2H-SiC (space group P63mc), +6.75% shear strain between [11-20] and [1-100]; DD-RSH-CAM; calculated energy band gap 2.94 eV [experimental value: unstrained SiC (2H, P63mc): band gap 3.2 eV]
Al2In (space group Pmmn), on the lattice of Mg2In; hybrid DFT (HSE06); calculated energy band gap 0.00 eV
KBe2BO3F2 (space group R32), -1.5% biaxial strain in the (10-10) plane; MN12-SX; calculated energy band gap 7.79 eV [experimental value: unstrained KBe2BO3F2 (R32): optical gap 8.43 eV (UV absorption edge)]
PtSSe (space group C2/m), +2.4% biaxial strain in the (100) plane, other dimensions held; HSE06+D3(BJ); calculated energy band gap 0.96 eV
NaZn2GaO4 (space group I-42m), -1% biaxial strain in the (110) plane; hybrid DFT (HSE06); calculated energy band gap 3.36 eV
Ca4Pt2FeNiN2 (space group I4/mmm), +1.6% biaxial strain in the (001) plane; hybrid DFT (HSE06) (remark: doubtful); calculated energy band gap 0.00 eV
BeHgCd2S4 (space group R3m); hybrid DFT (HSE06); calculated energy band gap 1.75 eV
rhombohedral KNbO3 (space group R3m), -2% biaxial strain in the (11-20) plane; DFT (PBEsol); calculated energy band gap 1.91 eV
2H-tin(IV) sulfide, -1.6% biaxial strain in the (10-10) plane; HSE06+D3; calculated energy band gap 2.35 eV [experimental value: unstrained SnS2 (hexagonal, P-3m1): band gap 2.3 eV]
HgAlSBr (space group Cm); hybrid DFT (HSE06); calculated energy band gap 2.27 eV
LiYS2 (space group I41/amd); DFT-LDA; calculated energy band gap 1.68 eV
LuVS4 (space group C2/c), on the lattice of LuNbS4; PBEsol+DMFT; calculated energy band gap 0.00 eV
Rh4Sn3Pb5 (space group P-43m), +1.2% uniaxial strain along [110]; DFT (r2SCAN); calculated energy band gap 0.00 eV
silicon phosphide (space group R3m); r2SCAN+rVV10; calculated energy band gap 0.48 eV [experimental value: SiP (Cmc21): band gap 1.71 eV]
Ba2Y2Ag2SeS5 (space group Cm); DD-RSH-CAM; calculated energy band gap 2.42 eV
Cu2PS4 (space group I-42m), -1.2% biaxial strain in the (001) plane; hybrid DFT (HSE06) (remark: doubtful: it relaxed to a cell whose proportions differ from the given one's by over 8%); calculated energy band gap 0.00 eV
LiAg2Al3O6 (space group C2/m), on the lattice of LiAg2Ga3O6; hybrid DFT (HSE06); calculated energy band gap 3.09 eV
MgAu2SnSe3Te (space group Cm); DFT (PBEsol); calculated energy band gap 0.00 eV
Ti2SnN (space group R-3m); hybrid DFT (HSE06); calculated energy band gap 0.00 eV
RbCs2OCl (space group P4/mbm); RS-DDH; calculated energy band gap 2.82 eV
Sc3YO6 (space group P3m1); DD-r2SCANH; calculated energy band gap 5.94 eV
RbAgBr2 (space group R-3m); DFT (r2SCAN); calculated energy band gap 2.75 eV
Rb2AgInBr4 (space group P2/m); r2SCAN+rVV10+SOC; calculated energy band gap 2.73 eV
TiZr2S3Se3 (space group P3m1); HSE06+D3(BJ); calculated energy band gap 0.98 eV
Mg3Hg2Te5 (space group R3m); hybrid DFT (HSE06); calculated energy band gap 1.18 eV
TaRu3 (space group I4/mmm); hybrid DFT (HSE06); calculated energy band gap 0.00 eV
SrSnF6 (space group P312); hybrid DFT (HSE06); calculated energy band gap 8.04 eV
CaHOF (space group R3m), +1.6% biaxial strain in the (0001) plane, other dimensions held; hybrid DFT (HSE06); calculated energy band gap 6.53 eV
FeSi-type RuSi (space group P213), +3% uniaxial strain along [001]; HISS; calculated energy band gap 0.81 eV [experimental value: unstrained RuSi (P213): band gap 0.26 eV (electrical transport)]
BeS (space group P-3m1), -3% biaxial strain in the (0001) plane; r2SCAN+D3(BJ); calculated energy band gap 4.02 eV [experimental value: unstrained BeS (F-43m): band gap 5.5 eV]
KGaGeSe3S (space group P1); HISS; calculated energy band gap 3.80 eV
Lu3TlC (space group Pm-3m); LAK; calculated energy band gap 0.00 eV